GAM run on SnPb2CGe2 (space group I-4m2, tetragonal) finished: V/N = 29.2 Å³ per atom
DFT (LDA) run on Au2GeSe3 (space group Imm2, orthorhombic) finished: V/N = 24.2 Å³ per atom
hybrid DFT (HSE06) run on SrLi2O2 (space group I4_1/amd, tetragonal) finished: V/N = 13.5 Å³ per atom
DFT (PBEsol) run on BaMg2Au (space group R3m) finished: V/N = 28.9 Å³ per atom
DFT (LDA) run on AgLi2LaP2 (space group P-3m1, trigonal), uniaxial strain ε = -3% along [0001] finished: V/N = 16.6 Å³ per atom
DFT (r2SCAN) run on Ag2CdSe4 (space group I4_1/a, tetragonal) (remark: doubtful: the cell's symmetry or starting geometry may have kept it from a lower structure) finished: V/N = 23.1 Å³ per atom
DFT (r2SCAN) run on TiSSe (space group Pnma, orthorhombic) finished: V/N = 21.8 Å³ per atom
HISS run on Ti2WIn (space group P4/mmm, tetragonal) finished: V/N = 17.1 Å³ per atom
PET-OMAD-S (machine-learned potential) run on CaPtAl (space group P-62m, hexagonal) finished: V/N = 19.2 Å³ per atom; vs experiment: CaPtAl (Pnma): volume = 19.82 Å³/atom (293 K, diffraction)
r2SCAN+rVV10 run on Sn2SiS2Se4 (space group P3m1, trigonal) finished: V/N = 23.6 Å³ per atom
DFT (r2SCAN) run on K3Na2AgTe3 (space group Amm2) finished: V/N = 32.0 Å³ per atom
PET-OMAD-S (machine-learned potential) run on InGaAlP3 (space group P3m1), +1.5% biaxial strain in the (0001) plane finished: V/N = 22.4 Å³ per atom
PET-OMat-S (machine-learned potential) run on ordered Ba0.5Sr0.5SnTe2 (space group P2/m, monoclinic) finished: V/N = 37.4 Å³ per atom
r2SCAN+D3(BJ) run on tin monophosphide (space group R3m, rhombohedral) finished: V/N = 26.5 Å³ per atom
PET-OMAD-S (machine-learned potential) run on ditantalum pentoxide (space group Cmmm, orthorhombic), -1% (001) biaxial strain finished: V/N = 13.5 Å³ per atom; vs experiment: unstrained Ta2O5 (Pmmm): volume = 12.73 Å³/atom (diffraction)
PET-MAD-S 1.6 (machine-learned potential) run on BeO (space group P42/mnm), -1% uniaxial strain along [110] finished: V/N = 7.1 Å³ per atom; vs experiment: unstrained BeO (P42/mnm): volume = 6.97 Å³/atom (diffraction)
DFT (r2SCAN) run on MgY2F8 (space group C2/m), +1.5% uniaxial strain along [010] finished: V/N = 13.0 Å³ per atom
PET-OMat-S (machine-learned potential) run on AlBN2 (space group R3m, rhombohedral) finished: V/N = 8.3 Å³ per atom
AM05 run on vanadium digermanide (space group P6_222, hexagonal) finished: V/N = 14.3 Å³ per atom
GFN1-xTB (tight binding) run on Al6P5As (space group P-4m2, tetragonal) finished: V/N = 21.5 Å³ per atom
HSE06+D3 run on bismuth selenide bromide (space group P6_3mc, hexagonal), +2.25% (0001) biaxial strain finished: V/N = 33.1 Å³ per atom
PBEsol+D3(BJ) run on LaAuO2 (space group R-3m, rhombohedral) finished: V/N = 18.6 Å³ per atom
DFT (LDA) run on Hf3C2O (space group P-3m1) finished: V/N = 11.8 Å³ per atom
DFT (PBEsol) run on Al2CS (space group I-42d, tetragonal) finished: V/N = 15.2 Å³ per atom
DFT (PBEsol) run on rutile ruthenia, +3% (110) biaxial strain finished: V/N = 10.7 Å³ per atom; vs experiment: unstrained RuO2 (P42/mnm): volume = 10.45 Å³/atom (diffraction)
DFT (r2SCAN) run on B3AlP2As2 (space group R3m, rhombohedral) finished: V/N = 14.7 Å³ per atom
hybrid DFT (HSE06) run on InB4NAs4 (space group R3m) finished: V/N = 14.1 Å³ per atom
MS0 run on stannous sulfide (space group Pnma, orthorhombic), uniaxial strain ε = -1.2% along [001] finished: V/N = 25.1 Å³ per atom; vs experiment: unstrained SnS (Pnma): volume = 24.31 Å³/atom (diffraction)
hybrid DFT (HSE06) run on FeRh2In (space group P4/mmm, tetragonal) finished: V/N = 15.0 Å³ per atom
DFT (PBEsol) run on FeCuN (space group P4/nmm, tetragonal), pressurized to 8 GPa finished: V/N = 9.2 Å³ per atom
DFT (r2SCAN) run on chalcopyrite zinc tin diphosphide (space group I-42d, tetragonal), uniaxial strain ε = +0.8% along [001] finished: V/N = 22.7 Å³ per atom
TPSS run on Ga3AlAsBi3 (space group Pmm2, orthorhombic) finished: V/N = 30.2 Å³ per atom